Calculated properties

NiPt6In [P4/mmm], +2% biaxial strain in the (100) plane by r2SCAN+rVV10 → density of electronic states g(E) within roughly 0.2 eV on either side of the Fermi level 1.267 states/eV per atom
RbBaCl3 [R-3, No. 148], lattice fixed to that of RbPbCl3 by DFT-HSE06 → CBM effective mass 0.46 m0
Sc3Mn2IrSnGe2 [Amm2], +4.5% uniaxial strain along [010] by DFT-PBEsol → density of electronic states g(E) within roughly 0.2 eV on either side of the Fermi level 0.709 states/eV per atom, electron spin polarization in an energy window around E_F -25.06 %, maximum local spin moment 2.852 Bohr magnetons, energy relative to the unstrained structure 10.58 meV per atom, applied uniaxial stress (σ > 0 for tension) 4.334 GPa
V2Ru3Ir3 [R-3m], +5.4% shear strain between [0001] and [11-20] by optB88-vdW → density of electronic states g(E) within roughly 0.2 eV on either side of the Fermi level 0.827 states/eV per atom, energy relative to the unstrained structure 17.88 meV per atom, shearing stress 7.755 GPa
AlBN2 [Pmm2, No. 25] by DFT-HSE06 → calculated direct gap E_g,dir 4.273 eV
PdPt3Se8 [R-3, No. 148], (0001) biaxial strain, ε_∥ = +2.4%, ε_⊥ = 0 by DFT-r2SCAN → mean distance to the closest neighbouring atom 2.583 angstrom, shortest Se–X distance (X in the first shell) 2.566 angstrom, maximum first-shell bond length around selenium 2.827 angstrom
PbGeS2O8 [R-3m, No. 166] by mBJ → calculated direct gap E_g,dir 4.294 eV
C26H8Br2F14N2O4 [P-1, No. 2] by r2SCAN+D3(BJ) (remark: doubtful) → reciprocal of the direction-averaged inverse hole effective mass 4.446 m0
Sn4SSeTe2 [Cmmm], at 4 GPa by DFT-r2SCAN (remark: doubtful) → shortest Sn–X distance (X in the first shell) 2.944 angstrom
NO2 [P21/c] by r2SCAN+D3(BJ) → atomic volume 12.2 Å³/atom [observed: volume 13.54 Å³/atom (228 K, diffraction)]
Sc4AgHg2In [R-3m, No. 166] by PET-OMat-S (machine-learned potential) → bulk modulus 74 GPa
YAuZn4 [F-43m, No. 216] by HLE17 → density of electronic states g(E) within roughly 0.2 eV on either side of the Fermi level 0.542 states/eV per atom
ZrRuFeSn [F-43m, No. 216] by optPBE-vdW → density of electronic states g(E) within roughly 0.2 eV on either side of the Fermi level 0.196 states/eV per atom, mean Fermi speed 1.903 10⁵ m/s, G_H 92.23 GPa, isotropic Young's modulus in the Voigt–Reuss–Hill (VRH) scheme 235.8 GPa, elastic constant C11 301.4 GPa, elastic constant C12 114.9 GPa
Mn5Pt [P-62m], on the lattice of Mn5Ni by DFT-PBEsol → density of electronic states g(E) within roughly 0.2 eV on either side of the Fermi level 1.113 states/eV per atom, G_H 197.9 GPa, isotropic Young's modulus in the Voigt–Reuss–Hill (VRH) scheme 515.8 GPa, elastic constant C11 692.8 GPa, elastic constant C12 354.6 GPa, elastic constant C13 263.4 GPa
TaFe4Cd [F-43m] by MACE-MPA-0 (machine-learned potential) → G_H 81.92 GPa, isotropic Young's modulus in the Voigt–Reuss–Hill (VRH) scheme 214.5 GPa, elastic constant C11 283.5 GPa, elastic constant C12 139.2 GPa, elastic constant C44 89.16 GPa, polycrystalline Poisson's ratio ν (Hill average) 0.309
HfVS3Te [P3m1, No. 156], (0001) in-plane biaxial strain of -3% by DFT-HSE06 (remark: doubtful: the k-mesh, or the interpolation on it, may be too coarse) → maximum local spin moment 1.755 Bohr magnetons
MgNiO2 [P4/mmm, No. 123] by DFT-PBEsol → density of electronic states g(E) within roughly 0.4 eV on either side of the Fermi level 0.439 states/eV per atom, electron spin polarization in an energy window around E_F -6.67 %, maximum local spin moment 0.209 Bohr magnetons
Pb2SeS [P4/mmm, No. 123], (001) biaxial strain, ε_∥ = +1.5%, ε_⊥ = 0 by DFT (LDA) → energy relative to the unstrained structure 5.856 meV per atom, direction-averaged in-plane stress σ_ip (positive for tension) 2.315 GPa
Au2GeO3 [Imm2, No. 44] by DFT-HSE06 (remark: doubtful) → calculated direct gap E_g,dir 1.259 eV
SrCaTi4O10 [P1], on the lattice of SrCaGe4O10 by DFT-HSE06 → calculated bandgap 4.55 eV
FePdSb [P4/nmm, No. 129], parallel spin configuration by DFT (LDA) → magnetization M 0.63 μB per atom
TiRuRhB [F-43m] by DFT-HSE06 → atomic volume 11.9 Å³/atom
BiCsSe2 [R-3m], on the lattice of SmCsSe2 by DFT-HSE06 → calculated bandgap 1.50 eV
CrAl [Fd-3m, No. 227] by GW (G0W0@HSE06) → calculated bandgap 1.14 eV